Experiment gives unstrained SnO (P4/nmm) a band gap of 0.7 eV. At the r2SCAN+rVV10 level, α-SnO (space group P4/nmm) (+3.6% biaxial strain in the (001) plane) shows a theoretical band gap E$_g$ of 0.6 eV.

At the LDA level, W$_2$Sn$_3$S$_5$Se$_5$ (space group P3m1) shows a theoretical band gap E$_g$ of 0.0 eV.

At the r²SCAN level, RuNiGeSi (space group Pmn2$_1$) shows a theoretical band gap E$_g$ of 0.0 eV.

At the SevenNet-l3i5 (machine-learned potential) level, NaMgNdHg intermetallic (space group F$\bar{4}$3m) (uniaxially strained by +1% along [001]) (remark: not the ground state) shows a ΔE vs. the undeformed cell of 0.001 meV per atom and an axial stress under uniaxial loading (tensile positive) of 0.000 GPa.

At the r²SCAN level, hafnium zirconium nitride (Hf$_6$ZrN$_7$) (space group C2/m) (biaxial ε$_∥$ = +0.8%, (001) plane) shows a V/N of 12 Å³/atom.

As measured, unstrained HfO2 (P21/c) has a volume of 11.53 Å³/atom (diffraction). At the GGA-PBEsol level, o-hafnium dioxide (space group Pca2$_1$) (uniaxially strained by +1.6% along [100]) shows a V/N of 11 Å³/atom.

At the GGA-PBEsol level, ordered AlP$_{0.4}$As$_{0.6}$ (space group R3m) shows an electron effective mass of 0.31 m_0.

At the GGA-PBE level, tetragonal ScRuBi2O6 (space group P4/mmm, #123) (under 8 GPa) shows a V/N of 12 Å³/atom.

At the GGA-PBE level, WMoGe$_2$Si$_2$ (space group P4mm) (+1% strain along the [110] axis, no transverse cell relaxation) shows a density of states N(E) averaged over approximately E$_F$ ± 0.2 eV of 0.157 states/eV per atom, a ΔE vs. the undeformed cell of 1.762 meV per atom and an axial stress under uniaxial loading (tensile positive) of 3.962 GPa.

According to GGA-PBEsol, Al2AsSb (space group P3m1) (-1% biaxial strain in the (0001) plane) has a ΔE vs. the undeformed cell of 2.200 meV per atom and an average in-plane stress (σ$_{xx}$ + σ$_{yy}$)/2 (tensile > 0) of -1.380 GPa.

According to PET-OMat-S (machine-learned potential), ordered Cd$_{0.5}$Zn$_{0.5}$O (space group P3m1) has a wavenumber of the lowest-lying optical phonon at the Brillouin zone centre (negative if imaginary) of 69.87 cm^-1.

Experiment gives P2O3 (P21/m) a density of 2130 kg/m³ (298 K). At the r2SCAN+D3(BJ) level, P2O3 (space group Fd-3m) shows a crystallographic density D$_x$ of 2.220 g/cm^3, an average distance from each atom to its closest neighbor of 1.651 Å, an a of 10.96 Å and an average P-site bond length (3 nearest neighbors) of 1.651 Å.

According to GGA-PBE, palladium carbide (Pd$_4$C) (space group Pm$\bar{3}$m) has a crystallographic density D$_x$ of 10.36 g/cm^3, an average distance from each atom to its closest neighbor of 2.233 Å, an a of 4.124 Å and a mean first-shell distance at the Pd site of 2.631 Å.

According to r²SCAN, ordered Na$_{0.5}$Li$_{0.5}$Pd$_3$ (space group C2/m) (biaxial ε$_∥$ = -1%, (001) plane) has a V/N of 15 Å³/atom.

At the GGA-PBEsol level, a freestanding sheet of platinum molybdenum selenide (PtMoSe$_4$) shows a theoretical band gap E$_g$ of 0.0 eV.

Experimentally, CsSnI2Br (alloy, Pm-3m) has a band gap of 1.41 eV (film, 295 K, diffuse reflectance). At the GGA-PBE level, CsSnI$_2$Br perovskite (space group P4/mmm) shows a theoretical lowest direct band-gap energy E$_{dir}$ of 0.146 eV.

According to WC, hafnium tungsten nitride (HfWN$_2$) (space group P$\bar{6}$m2) has a density of states N(E) averaged over approximately E$_F$ ± 0.2 eV of 0.295 states/eV per atom.

According to GGA-PBEsol, a freestanding sheet of ordered W$_{0.5}$Mo$_{0.5}$Te$_2$ has an average distance from each atom to its closest neighbor of 2.708 Å, a thickness between the outermost atoms of 3.617 Å, an a of 3.495 Å, a unit-cell parameter b of 6.053 Å and an average Te-site bond length (3 nearest neighbors) of 2.710 Å.

According to PET-OMat-S (machine-learned potential), InGaAlN3 (space group Cm) (+2.4% biaxial strain in the (010) plane) has a ΔE vs. the undeformed cell of 14.66 meV per atom and an average in-plane stress (σ$_{xx}$ + σ$_{yy}$)/2 (tensile > 0) of 7.434 GPa.

According to GGA-PBEsol, a freestanding sheet of Ge$_2$MoCrTe$_6$ has a max. atomic spin moment m$_s$ of 3.226 μB.

Experiment gives Pr (P63/mmc) a bulk modulus of 30.2 GPa (isothermal, piston-cylinder compression). According to GGA-PBEsol, praseodymium (space group Fm$\bar{3}$m) has a bulk elastic modulus of 24 GPa.

At the PBE+D3(BJ) level, SbB$_7$N$_8$ (space group Imm2) (in the unit cell of AlB$_7$N$_8$) shows a density of states N(E) averaged over approximately E$_F$ ± 0.4 eV of 0.169 states/eV per atom.

At the GGA-PBE level, indium aluminum oxide (InAlO$_3$) (space group R32) shows a crystallographic density D$_x$ of 5.777 g/cm^3, an average distance from each atom to its closest neighbor of 1.991 Å, an a of 5.240 Å, a lattice constant c of 13.76 Å and an average In-site bond length (6 nearest neighbors) of 2.205 Å.

At the GGA-PBE level, TiSi$_2$O$_6$ (space group C2) (biaxially strained by +1.5% in the (001) plane, cell otherwise fixed) shows a ΔE vs. the undeformed cell of 1.566 meV per atom and an average in-plane stress (σ$_{xx}$ + σ$_{yy}$)/2 (tensile > 0) of 1.133 GPa.